PET-OMat-S (machine-learned potential) predicts that HfMnRuRh in F-43m (remark: without LO-TO splitting) has a top zone-centre optical mode of 190 cm^-1. MS2 gives Cs2Te5 in C2/m a calculated E_g^dir of 0.982 eV. PET-MAD-S 1.6 (machine-learned potential) gives HfTaGaC in P-3m1 (+1% biaxial strain in the (11-20) plane) a lowest ω_opt(Γ) (< 0 if imaginary) of 57.27 cm^-1. HSE06 hybrid DFT gives hexagonal PtSn (+0.8% biaxial strain in the (11-20) plane) (remark: without LO-TO splitting) a top zone-centre optical mode of 186 cm^-1. DFT (PBEsol) predicts that Sc4ZrTiIn6 in I4/mmm has a formation energy from the elements of -0.43 eV atom⁻¹. r2SCAN+D3(BJ)-ATM predicts that Al5P2As3 in C2 (remark: doubtful) has an effective mass of electrons of 0.32 m0. rVV10 predicts that ZrRuBr6 in P31m has a formation energy from the elements of -1.23 eV atom⁻¹. HSE06 hybrid DFT predicts that Be3Hg2Se3Te2 in Cm has a formation energy from the elements of -0.49 eV atom⁻¹. r2SCAN0 predicts that GeSi9 in Imm2 has a calculated E_g^dir of 2.144 eV. r2SCAN+rVV10 gives Bi4Se2S in R-3m a V/N of 29.9 A^3/atom. r2SCAN+D3(BJ)-ATM predicts that Ca2MgN2 in C2/m (+1% biaxial strain in the (001) plane, other dimensions held) has a ΔE vs. the undeformed cell of 1.950 meV per atom and an average in-plane normal stress (+ tensile, − compressive) of 1.786 GPa. r2SCAN meta-GGA predicts that CuTiGe in I4/mmm has an electron-phonon resistivity at 300 K of 13.1 uOhm cm. HSE06 hybrid DFT predicts that Zr2Zn3Ga in Pmm2 has a lowest ω_opt(Γ) (< 0 if imaginary) of 99.78 cm^-1. r2SCAN meta-GGA gives BeZn2S2Te in P3m1 a calculated E_g^dir of 0.970 eV. HSE06 hybrid DFT predicts that Mg3ZrAg4 in P4/mmm has a D(E) averaged from about 0.2 eV below to about 0.2 eV above E_F of 0.410 states/eV per atom, a G_VRH of 28.68 GPa, a Young's modulus (Voigt–Reuss–Hill average) of 76.15 GPa, a single-crystal elastic constant C11 of 131.0 GPa, a single-crystal elastic constant C12 of 22.60 GPa and a single-crystal elastic constant C13 of 66.40 GPa. optPBE-vdW predicts that B2Al3N3P2 in R3m has a formation energy from the elements of -0.59 eV atom⁻¹. HSE06+D3(BJ) gives Te3SeO8 in Ama2 a formation energy from the elements of -0.87 eV atom⁻¹. PET-MAD-S 1.6 (machine-learned potential) predicts that InCdGaF6 in P312 (+1.2% biaxial strain in the (0001) plane) has a ΔE vs. the undeformed cell of 1.273 meV per atom and an average in-plane normal stress (+ tensile, − compressive) of 0.964 GPa. HSE06 hybrid DFT gives Ba3Bi2 in P-3m1 a V/N of 46.8 A^3/atom. DFT-LDA predicts that Sr2Mg2SiGe in P4mm has a D(E) averaged from about 0.2 eV below to about 0.2 eV above E_F of 0.110 states/eV per atom. r2SCAN meta-GGA gives Rb2Au2SeS3 in Amm2 an average ε_∞ of 5.929 and a mean long-wavelength refractive index of 2.435. GLLB-SC gives cotunnite (PbCl2) a calculated bandgap energy of 6.29 eV. In experiments on PbCl2 (Pnma), the band gap is 4.86 eV (orthorhombic, 5 K, from n=1 and n=2 excitons, assumed hydrogenic, exciton series). DFT (PBEsol) gives Y3AgAl3Ge2 in P-62m a single-crystal elastic constant C33 of 163.9 GPa, a single-crystal elastic constant C44 of 75.20 GPa, a VRH Poisson's ratio of 0.256, a v_L (polycrystal) of 5.302 km s⁻¹, a transverse sound velocity v_t of the polycrystalline aggregate of 3.035 km s⁻¹ and an elastic Debye temperature θ_D of 370.7 K. GFN1-xTB (tight binding) gives 3R-NbS2 (+0.75% shear strain between [11-20] and [1-100]) (remark: without LO-TO splitting) a top zone-centre optical mode of 344 cm^-1. Experimentally, unstrained NbS2 (3-layer polytype, R3m) has a highest zone-centre phonon of 450 cm⁻¹ (Raman spectroscopy).